DFT results

crystal & space group & functional & volume per atom [Å³/atom] & experiment \\
\hline
Cd$_2$SnGeAs$_4$ & I$\bar{4}$, #82 & DFT (r2SCAN) & 26.8 & - \\
TaMnCo$_2$ & Fm$\bar{3}$m, #225 & MACE-MPA-0 (machine-learned potential) & 13.2 & - \\
In8Bi4Se3S & C222 & PET-OMat-S (machine-learned potential) & 28.5 & - \\
Nb$_3$Ta & Fmmm, #69 & DFT-PBEsol & 17.5 & - \\
Al8P5Bi2As & Pm & hybrid DFT (HSE06) & 23.2 & - \\
CuIn & P4/mmm & AM05 & 16.7 & - \\
Ga$_6$N$_2$As$_3$Sb & Pmm2, #25 & PET-OMat-S (machine-learned potential) & 19.8 & - \\
LaFCl$_2$ & Cmcm, #63 & r2SCAN+D3(BJ) & 24.1 & - \\
K$_4$Si$_2$As$_3$P & Cm, #8 & MACE-MPA-0+D3(BJ) (machine-learned potential) & 28.0 & - \\
Ti$_2$Pt$_2$InSb & I$\bar{4}$2d, #122 & DFT (r2SCAN) & 19.8 & - \\
Ba$_4$YO$_5$ & I4, #79 & SevenNet-0 (machine-learned potential) & 20.7 & - \\
Pt$_2$CoNi$_3$Cu$_6$ & Cm, #8 & EAM (force field) & 11.6 & - \\
MgTi$_4$N$_5$ & Immm, #71 & r2SCAN+rVV10 & 9.5 & - \\
IrCoGe$_2$ & P4/mmm, #123 & PET-OMat-S (machine-learned potential) & 13.8 & - \\
MgCdSSe & Pmc2$_1$, #26 & hybrid DFT (HSE06) & 25.8 & - \\
Ti$_2$Au$_3$ & P4/nmm, #129 & MACE-MPA-0 (machine-learned potential) & 17.1 & - \\
BaPd$_2$AsSb & Fmmm, #69 & PET-OMat-S (machine-learned potential) & 23.5 & - \\
K2HgTe2 & C2/m & DFT (r2SCAN) & 44.0 & - \\
Cu$_{21}$Si$_2$Ge & Immm, #71 & hybrid DFT (HSE06) & 12.1 & - \\
Ga-III & I4/mmm, #139 & r2SCAN-L & 18.4 & Ga (Cmcm): volume 18.63 Å³/atom (220 K, diffraction) \\
Fe5Ir & Cmmm & DFT-PBEsol & 11.8 & - \\
Cu$_4$SnSiSe$_2$Te$_4$ & Cm, #8 & AM05 & 25.8 & - \\
Hg$_3$SSe$_2$ & Cmc2$_1$, #36 & DFT (r2SCAN) & 28.5 & - \\
Co$_2$PtNiAl$_2$ & P4mm, #99 & MACE-MPA-0 (machine-learned potential) & 12.3 & - \\
Co$_2$Pt$_5$Ni$_3$ & C2/m, #12 & DFT-PBEsol & 12.9 & - \\
Mg2LaAu4Zn & R-3m & DFT-PBEsol & 19.6 & - \\
IrRh$_2$CoAl$_4$ & R$\bar{3}$m, #166 & MACE-MPA-0 (machine-learned potential) & 13.2 & - \\
LuScO$_3$ & Pnma, #62 & r2SCAN+rVV10 & 11.8 & - \\
VFe$_2$Pb$_3$ & Cmmm, #65 & PET-OMat-S (machine-learned potential) & 20.7 & - \\
Ru$_2$Al$_3$ & I4/mmm, #139 & DFT-PBEsol & 13.5 & - \\
Rh$_2$Si & Pnma, #62 & PET-OMAD-S (machine-learned potential) & 12.9 & - \\
D03 WTa$_3$ & Fm$\bar{3}$m, #225 & MS-PBEl & 17.1 & - \\